Simulation summary

HSE06+D3(BJ) predicts that SnMoS4 (Pm) (remark: without LO-TO splitting) has a highest-frequency Γ mode without LO–TO splitting of 405 cm^-1.

r²SCAN gives SrHfAu2 (P4/mmm) (on the lattice of SrHfPd2) (remark: doubtful) an average v_F of 4.242 10⁵ m/s.

SOGGA11 predicts that ordered In0.8Ga0.2N (Imm2) (remark: doubtful: the gap is so narrow that the bands may be crossed or inverted) has a calculated minimum direct band gap of 0.030 eV. In the lab, In0.8Ga0.2N (alloy, P63mc) shows a band gap of 0.98 eV (film, 10 K, photoluminescence).

LDA predicts that SrCaAg3In (Cm) has a DOS within ~0.4 eV of E_F of 0.545 states/eV per atom.

rigid-ion Morse (force field) gives SnGeSiO6 (P312) (-1.5% biaxial strain in the (0001) plane) a lowest zone-center optical phonon frequency (negative if imaginary) of 204.1 cm^-1.

WC predicts that NaLiAu2Pb2Te4 (P2) (-3% uniaxial strain along [100], other dimensions held) has a calculated minimum direct band gap of 1.226 eV.

PBEsol gives YTaGa (P4/nmm) a bulk modulus of 95 GPa.

HSE06 gives MgMnNi4Au2N2 (I4/mmm) (remark: not the ground state; doubtful) an E_form of -0.30 eV per atom.

r²SCAN gives ordered In0.25Al0.75N (P3m1) (uniaxial [0001] strain of +3%) a lowest zone-center optical phonon frequency (negative if imaginary) of 98.65 cm^-1, a mean phonon thermal conductivity κ_ph at a temperature of 300 K of 93.05 W m⁻¹ K⁻¹, a lattice thermal conductivity κ_⊥ (normal to c) at 300 K of 117.2 W m⁻¹ K⁻¹, a κ_L along the c axis at 300 K of 44.84 W m⁻¹ K⁻¹ and an average lattice thermal conductivity of the isotopically pure crystal at 300 K of 93.56 W m⁻¹ K⁻¹.

HSE06 predicts that InB3P2Sb2 (P-4m2) has a lowest zone-center optical phonon frequency (negative if imaginary) of 78.04 cm^-1.

r²SCANh gives ordered In0.5Ga0.5N (R-3m) (+1.6% isotropic strain within the (10-10) plane) a calculated minimum direct band gap of 1.688 eV. As measured, In0.5Ga0.5N (alloy, wurtzite, P63mc) has a band gap of 1.75 eV (film, 295 K, optical absorption).

r²SCAN predicts that MoPd3 (R-3m) (+6.75% [1-100]/[11-20] shear strain) has a DOS within ~0.2 eV of E_F of 0.923 states/eV per atom, an average v_F of 4.262 10⁵ m/s, an E_strain of 8.749 meV per atom and a shear stress of 3.187 GPa.

PET-OMAD-S (machine-learned potential) gives YSc2InN4 (Cmmm) (+1% isotropic strain within the (001) plane) a lowest zone-center optical phonon frequency (negative if imaginary) of 112.3 cm^-1.

PBEsol predicts that AuAlSe2 (P42/m) has an E_form of -0.49 eV per atom.

LDA gives ordered Cd0.8Zn0.2Se0.2Te0.8 (I-4m2) (-0.75% isotropic strain within the (001) plane) a volume of 31.0 Å³/atom.

r²SCAN gives monoclinic BaCO3 (P21/m) (P = 4 GPa) an ε(0) of 7.7. When BaCO3 (witherite, Pnma) at ambient pressure is measured, the static permittivity is 8.53 (at 1 MHz).

HSE06 gives PdAgO2 (Pmmm) (+2% biaxial (001) strain at constant perpendicular cell length) a calculated E_g of 0.00 eV.

r²SCAN+rVV10 predicts that AlB2N3 (Cm) (+2% biaxial (001) strain at constant perpendicular cell length) has a calculated minimum direct band gap of 3.791 eV.

r²SCAN predicts that NiTe2 (Pa-3) has a lattice constant a of 6.390 Å, a theoretical density of 7.992 g cm⁻³, an average nearest-neighbor distance of 2.633 Å and an average distance between Ni and its 6 nearest neighbours of 2.633 Å. As measured, NiTe2 (Pa-3) has a = 6.374 Å (pyrite, synthesized under high pressure). As measured, NiTe2 (hexagonal, P-3m1) has a density of 7.575 g/cm³ (300 K).

PBEsol predicts that ordered PbSe0.5S0.5 (C2/m) has a calculated E_g of 0.19 eV. In experiments on PbSe0.5S0.5 (alloy, Fm-3m), the band gap is 0.33 eV (300 K).

BEEF-vdW predicts that Cs2CoRhS4 (Imm2) has a calculated E_g of 0.00 eV.

MACE-MPA-0 (machine-learned potential) predicts that NbNi3Si4 (R3) has an E_form of -0.40 eV per atom.

LDA predicts that VW2CN2 (C2) (P = 15 GPa) has a DOS within ~0.2 eV of E_F of 0.333 states/eV per atom.

PBEsol gives PbMnF6 (R-3) a lattice constant a of 5.373 Å, a lattice parameter c of 14.67 Å, a theoretical density of 5.108 g cm⁻³ and an average nearest-neighbor distance of 1.891 Å.